Calculated properties

Measurements on Ca2GeO4 (Pnma) find a volume of 14.46 Å³/atom (295 K, diffraction). Calculations on K2NiF4-type Ca₂GeO₄ with r2SCAN yield a mean atomic volume of 11.7 Å³/atom.

Calculations on Ta₄Sb₂AsP [P-3m1] with PBEsol yield a mean atomic volume of 18.9 Å³/atom.

With HSE06, we obtain for Pb₂Cd₂S₃Se [Pmm2] a mean atomic volume of 31.3 Å³/atom.

Calculations on Sc2ZnAl [P4/mmm] with PBEsol yield a mean atomic volume of 18.4 Å³/atom.

In experiments on unstrained Ba3Sn5 (Cmcm), the volume is 34.51 Å³/atom (diffraction). With PBEsol, we obtain for the Ba-Sn compound Ba₃Sn₅ [Cmcm] (+2% biaxial strain in the (001) plane) a mean atomic volume of 34.7 Å³/atom.

With PET-OMAD-S (machine-learned potential), we obtain for hafnium tin titanium sulfide (HfSn₂TiS₈) [C2/m] a mean atomic volume of 21.8 Å³/atom.

Calculations on NiAlGe [F-43m] with HSEsol yield a mean atomic volume of 14.2 Å³/atom.

Calculations on Zn₈S₅Se₂Te [P3m1] (-0.75% biaxial strain in the (0001) plane) with r2SCAN yield a mean atomic volume of 21.2 Å³/atom.

Calculations on In5Ga3As8 [Pm] with SevenNet-l3i5 (machine-learned potential) yield a mean atomic volume of 27.5 Å³/atom.

With PET-OMAD-S (machine-learned potential), we obtain for InAl₃N₂P₂ [Cmm2] a mean atomic volume of 16.0 Å³/atom.

With r2SCAN, we obtain for the Ta-Rh-Ni compound TaRhNi₄ [F-43m] (+2% biaxial strain in the (111) plane) a mean atomic volume of 12.2 Å³/atom.

Calculations on CdZrO3 [Pnma] (at 20 GPa) with r2SCAN yield a mean atomic volume of 11.6 Å³/atom.

Experiment gives Li3TaO4 (C2/c) at ambient pressure a volume of 9.39 Å³/atom (diffraction). Calculations on lithium tantalum oxide (Li₃TaO₄) [Pmn2₁] (at 2.5 GPa) with HSE06 yield a mean atomic volume of 10.2 Å³/atom.

Calculations on the Sc-Fe-Pd-Zn compound Sc₄FePd₂Zn [R-3m] with r2SCAN+rVV10 yield a mean atomic volume of 17.1 Å³/atom.

With HSE06+D3(BJ), we obtain for CBr₂OS [P2₁/c] a mean atomic volume of 24.1 Å³/atom.

Calculations on cobalt silicide (Co₃Si) [Pm-3m] (spins ferromagnetic) with optB86b-vdW yield a mean atomic volume of 10.3 Å³/atom.

In experiments on BN (F-43m), the volume is 5.91 Å³/atom (diffraction). Calculations on BN [Fmm2] with LDA yield a mean atomic volume of 8.8 Å³/atom.

With PBEsol, we obtain for the Nb-Ni-Pt compound Nb₆NiPt [Pm-3] a mean atomic volume of 16.4 Å³/atom.

With rev-vdW-DF2, we obtain for HfMoS₂Te₂ [P-6m2] a mean atomic volume of 23.3 Å³/atom.

In experiments on PdTe (P63/mmc), the volume is 21.17 Å³/atom (diffraction). With r2SCAN, we obtain for kotulskite (PdTe) [P6₃/mmc] a mean atomic volume of 21.8 Å³/atom.

In experiments on unstrained CdSe (P63mc), the volume is 28.05 Å³/atom (diffraction). With AM05, we obtain for zinc-blende CdSe [F-43m] (+2.4% biaxial strain in the (110) plane) a mean atomic volume of 29.3 Å³/atom.

With r2SCAN, we obtain for silver indium tin antimonide (Ag₄InSn₂Sb) [I4/mmm] a mean atomic volume of 23.6 Å³/atom.

With BEEF-vdW, we obtain for the Cu-Ag compound Cu₇Ag₂ [P-31m] a mean atomic volume of 13.8 Å³/atom.

Calculations on lanthanum aluminum scandium oxide (LaAl₄ScO₉) [Cm] with MACE-MPA-0 (machine-learned potential) yield a mean atomic volume of 11.1 Å³/atom.